DFT results

| crystal | symmetry | case | observed | theory | result |
|---|---|---|---|---|---|
| rock salt vanadium carbide | Fm-3m, #225 | under biaxial strain of +2% in the (001) plane, other dimensions fixed | - | rev-vdW-DF2 | N(E) within ~0.2 eV of EF 0.598 states/eV per atom; mean Fermi velocity ⟨vF⟩ 4.470 10⁵ m/s; elastic strain energy 16.91 meV atom⁻¹; mean biaxial stress (tension positive) 14.34 GPa |
| BaNi2Ga9 | P6/mmm, #191 | - | - | DFT (PBE) | a 8.037 Å; lattice parameter c 4.017 Å |
| SD-Li2PNO2 | - | +2% (010) biaxial strain | - | DFT (PBEsol) | elastic strain energy 4.246 meV atom⁻¹; mean biaxial stress (tension positive) 3.904 GPa |
| strontium carbide | I4/mmm, #139 | at the lattice parameters of CaC2 | - | HSE06@PBE | calculated lowest direct bandgap 3.140 eV |
| RuNi3 | Pmmn, #59 | [001]–[100] shear strain: +1.12% | - | CHGNet 0.3.0 (machine-learned potential) | elastic strain energy 0.194 meV atom⁻¹; shear stress component 0.492 GPa |
| WHf2TiS5Se3 | Pm, #6 | - | - | PBE+D3(BJ) | formation energy -1.10 eV/atom |
| bismuth scandate | P4mm, #99 | - | - | rev-vdW-DF2 | formation energy -2.48 eV/atom |
| zirconium disulfide | - | ultrathin sheet, at the lattice parameters of SnS2 | - | CHGNet 0.3.0 (machine-learned potential) | min. optical phonon freq. at Γ (imag. as negative) 176.6 cm^-1 |
| rutile TiO2 | P42/mnm | -1% uniaxial strain along [001] | unstrained TiO2 (P42/mnm): volume = 10.41 Å³/atom (diffraction) | PET-OMAD-S (machine-learned potential) | cell volume per atom 10.3 Å^3/atom |
| WTe2 | - | sheet, +1.6% biaxial strain in its plane | - | DFT (PBE) | conduction band minimum below the vacuum level 3.84 eV |
| vanadium monoselenide | R-3m, #166 | - | - | DFT (PBE) | density ρ 5.889 g/cm^3; average nearest-neighbor distance 2.644 Å; a 3.880 Å; lattice parameter c 8.431 Å; average distance from the Se site to its 6 nearest neighbors 2.644 Å |
| Co8SiGe3 | P-6m2, #187 | at a pressure of 7.5 GPa | - | LAK | N(E) within ~0.4 eV of EF 0.832 states/eV per atom |